Simulation summary

Cd$_2$SnSiP$_4$ (space group I$\bar{4}$2m, No. 121) by HSE06 => atomic volume 23 Å³/atom
Ti$_3$Mg$_2$ (space group R$\bar{3}$m, No. 166), (0001)-plane biaxial strain: -0.8% by r2SCAN+D3(BJ) => atomic volume 18 Å³/atom
Sr$_2$SnS$_4$ (space group P2$_1$/m, No. 11) by DD-PBE0 => calculated minimum vertical band gap 3.690 eV
AlCu (space group P6/mmm), +2.4% uniaxial strain along [1-100] by EAM (force field) => atomic volume 15 Å³/atom [expt.: unstrained AlCu (C2/m): volume = 14.03 Å³/atom (diffraction)]